Calculated properties

Ti$_{8}$V$_{4}$PdAu$_{3}$ (space group Cm) | HSE06 hybrid DFT | density of electronic states g(E) within roughly 0.4 eV on either side of the Fermi level: 0.605 states/eV per atom
(100) ordered SrS$_{0.2}$Se$_{0.8}$ surface (space group I4/mmm), film 4.4 angstroms in thickness | rMS-RPBEl | EA: 1.59 eV
GeAsSe, Si substituting for As in a sheet, 1 in 12 | HISS (remark: doubtful: the step to a band edge, which was taken from another method's bands, may not hold here) | computed largest spacing between adjacent energy levels near the Fermi level: 1.138 eV
CaZrSiGeO$_{7}$ (space group P1) | WC | effective mass of electrons: 0.59 m₀
Hf$_{3}$Ni$_{4}$Si$_{4}$ (space group Immm), neutral vacant Hf site (12-fold site), 33-atom supercell | r2SCAN-L | density of electronic states g(E) within roughly 0.4 eV on either side of the Fermi level: 0.495 states/eV per atom
Pd$_{3}$Au$_{3}$Ag$_{3}$In$_{5}$Sn (space group R3) | r2SCAN+SOC | density of electronic states g(E) within roughly 0.4 eV on either side of the Fermi level: 0.353 states/eV per atom
CsCl-type YIn, substitutional Zr on the Y site, 1 of 16 replaced | r2SCAN meta-GGA | substitution energy E$_{sub}$: 0.97 eV
ordered Sn$_{0.3}$Si$_{0.7}$ (space group Imm2), neutral vacant Sn site (site 1 of 3), 30-atom supercell, Sn-rich conditions | HSE06 hybrid DFT (remark: doubtful: it includes the strain energy of another functional's geometry) | defect formation enthalpy ΔH$_{f}$: 0.37 eV
ordered BeSnP$_{1.5}$As$_{0.5}$ (space group C2), substitutional Ga on the Sn site, 1 of 8 replaced | r2SCAN meta-GGA | computed largest spacing between adjacent energy levels near the Fermi level: 1.038 eV | computed ε(lowest unoccupied) − ε(highest occupied): 0.000 eV
HfZrCN (space group I$\bar{4}$m2) | r2SCAN meta-GGA | formation enthalpy: -1.57 eV/atom
(110) Ti$_{3}$GaC surface (space group C2/m), film 11.8 angstroms in thickness | OFR2 (remark: doubtful: it includes the strain energy of another functional's geometry) | specific surface energy: 2.52 J/m²
La6BiSe5 (space group C2/m), (010) surface, 6.5 Å film | r2SCAN meta-GGA | specific surface energy: 0.92 J/m²
MgZn2F6 (space group P-31m), (10-10) surface, 13.3 Å film | HSE06 hybrid DFT | specific surface energy: 0.70 J/m²
PtNi$_{6}$Zn$_{2}$ (space group C2/m) | MACE-MPA-0 (machine-learned potential) | B$_{0}$: 177 GPa
Cd3ZnSe2Te2 (space group Pmm2), Ga substituting for Cd (site 1 of 3), 1 in 12 | vdW-DF3-opt2 | substitution energy E$_{sub}$: 0.72 eV
TiV$_{2}$ (space group I4/mmm) | PET-MAD-S 1.6 (machine-learned potential) | formation enthalpy: 0.05 eV/atom
(101) SrGa$_{6}$ surface (space group P4/nbm), film 4.8 angstroms in thickness | DFT (PBEsol) | density of electronic states g(E) within roughly 0.2 eV on either side of the Fermi level: 0.417 states/eV per atom
(010) Ti$_{3}$Ir surface (space group Immm), film 8.8 angstroms in thickness | PET-OMat-S (machine-learned potential) | specific surface energy: 1.96 J/m²
Y$_{6}$AsN$_{2}$S$_{2}$ (space group C2/m) | DFT (PBEsol) | computed band gap E$_{g}$: 0.00 eV
(110) PtGaGe surface (space group F$\bar{4}$3m), film 8.4 angstroms in thickness | r2SCAN+SOC | specific surface energy: 1.11 J/m²
ordered CaLaAg$_{4}$Si$_{3.75}$Ge$_{0.25}$ (space group I4mm) | r2SCAN+SOC | density of electronic states g(E) within roughly 0.4 eV on either side of the Fermi level: 0.267 states/eV per atom
SnS (space group Cmc2$_{1}$) | rev-vdW-DF2 | atomic volume: 24.5 Å^3/atom; vs experiment: SnS (Pnma): volume 24.19 Å³/atom (diffraction)
(010) Sr$_{2}$PbSnO$_{6}$ surface (space group P2$_{1}$/c), film 8.8 angstroms in thickness | HSE06 hybrid DFT | specific surface energy: 1.07 J/m²
Li2O (space group Fm-3m), (110) surface, 14.6 Å film | r2SCAN meta-GGA | EA: 1.12 eV
Li$_{3}$Ba$_{3}$SbBi$_{2}$ (space group P$\bar{6}$2m) | MACE-MPA-0 (machine-learned potential) | elastic stiffness constant C$_{44}$: 22.52 GPa | ω$_{max}$(Γ) of the simulation cell: 239.8 cm⁻¹ | Hill-averaged Poisson ratio: 0.238 | polycrystalline P-wave velocity: 2.941 km s⁻¹ | transverse sound velocity v$_{t}$ of the polycrystalline aggregate: 1.724 km s⁻¹ | Debye temperature (elastic): 176.7 K
ZrPt$_{2}$S$_{2}$Te$_{4}$ (space group P3m1), neutral Zr-on-Pt antisite (next to 6 Te), 36-atom supercell, referenced to the pure elements | MS0 (remark: doubtful: it includes the strain energy of another functional's geometry) | defect formation enthalpy ΔH$_{f}$: -0.51 eV
(010) Pu surface (space group Fddd), film 9.7 angstroms in thickness | optB86b-vdW | vacuum work function: 3.43 eV
HfTi2V2N5 (space group I4/mmm), (110) surface, 8.5 Å film | PET-OMat-S (machine-learned potential) | specific surface energy: 0.93 J/m²
Hf$_{4}$CN$_{3}$ (space group P4/mmm), neutral N-on-C antisite, 32-atom supercell | r2SCAN+rVV10 | density of electronic states g(E) within roughly 0.4 eV on either side of the Fermi level: 0.258 states/eV per atom
Zr4AsN2S (space group P-6m2) | PET-OMat-S (machine-learned potential) | G$_{VRH}$: 98.34 GPa | Hill-averaged Young's modulus: 246.1 GPa | elastic stiffness constant C$_{11}$: 265.0 GPa | elastic stiffness constant C$_{12}$: 96.76 GPa | elastic stiffness constant C$_{13}$: 117.2 GPa | elastic stiffness constant C$_{33}$: 299.8 GPa
CrAl (space group Pnma), neutral Cr vacancy (next to 8 Al and 6 Cr), 32-atom cell | DFT (PBEsol) (remark: doubtful: the moment doesn't fit the electron count, so bands are partly filled on this k-mesh) | computed ε(lowest unoccupied) − ε(highest occupied): 0.000 eV
(10$\bar{1}$0) CaMgSc$_{2}$Zn$_{4}$ surface (space group R$\bar{3}$m), film 6.8 angstroms in thickness | TASK | vacuum work function: 2.99 eV